DFT results

Mg2Ti3O8 (No. 186) was studied in r2SCANh, where its cell volume per atom equals 10.8 Å³/atom.

La4Sn5Si2 (No. 25) was studied in r2SCAN, where its cell volume per atom equals 28.4 Å³/atom.

Within HSEsol, CuCd2GaTe4 (No. 121) is found to have a cell volume per atom of 30.2 Å³/atom.

Mg7CdV8O16 (No. 2) was studied in HSE06, where its cell volume per atom equals 9.8 Å³/atom.

Within r2SCAN, YPaRh2 (Fm-3m) is found to have a cell volume per atom of 20.2 Å³/atom.

ScSbS3 (No. 62) was studied in r2SCAN, where its cell volume per atom equals 23.7 Å³/atom.

AgCd2InSe4 (No. 121) was studied in HSE06, where its cell volume per atom equals 28.6 Å³/atom.

Within r2SCAN, Pt2Mo-type MoNi2 (No. 71) is found to have a cell volume per atom of 12.0 Å³/atom.

Ti2PSe2 (No. 166) was studied in rev-vdW-DF2, where its cell volume per atom equals 18.9 Å³/atom.

Within HSE06, KTP-type silver titanyl phosphate is found to have a cell volume per atom of 13.1 Å³/atom.

Within r2SCAN+rVV10, cubic perovskite potassium bismuthate (No. 221) is found to have a cell volume per atom of 14.6 Å³/atom.

Within r2SCAN+U, Sr5Cu2O8 (I4/mmm) is found to have a cell volume per atom of 14.2 Å³/atom.

Within r2SCAN+U, vanadium trioxide (V2O3) (No. 73) is found to have a cell volume per atom of 10.4 Å³/atom. Experiment gives V2O3 (R-3c) a volume of 9.86 Å³/atom (diffraction).

ScAg3Zn8 (No. 156) was studied in r2SCAN, where its cell volume per atom equals 15.4 Å³/atom.

indium monosulfide (InS) (No. 58) was studied in r2SCAN, where its cell volume per atom equals 24.8 Å³/atom. As measured, InS (Pnnm) has a volume of 23.29 Å³/atom (diffraction).

Within r2SCAN, DyYFe4 (No. 216) is found to have a cell volume per atom of 16.4 Å³/atom.

Within r2SCAN, CaNiIr (No. 74) is found to have a cell volume per atom of 16.3 Å³/atom.

Within r2SCAN, ruthenium dinitride (RuN2) (No. 58) is found to have a cell volume per atom of 9.0 Å³/atom.

C14 Laves phase MgZn2 was studied in r2SCAN+rVV10, where its cell volume per atom equals 15.8 Å³/atom. Experiment gives MgZn2 (P63/mmc) a volume of 16.23 Å³/atom (diffraction).

AgMgInSe3 (No. 8) was studied in r2SCAN+rVV10, where its cell volume per atom equals 27.1 Å³/atom.

ZrIr7N16 (No. 1) was studied in r2SCAN, where its cell volume per atom equals 9.4 Å³/atom.

Within r2SCAN, MgHgTe2 (No. 122) is found to have a cell volume per atom of 34.7 Å³/atom.

Ge3As2Te6 (No. 166) was studied in rev-vdW-DF2, where its cell volume per atom equals 27.4 Å³/atom.

Within r2SCAN+rVV10, Mg2Ge2As3P (No. 5) is found to have a cell volume per atom of 23.8 Å³/atom.